* monoclinic lead metaantimonate (PbSb2O6) (C2/m): LDA+U cell volume per atom 14.8 Å³/atom [expt.: PbSb2O6 (P-31m): volume = 14.54 Å³/atom (diffraction)]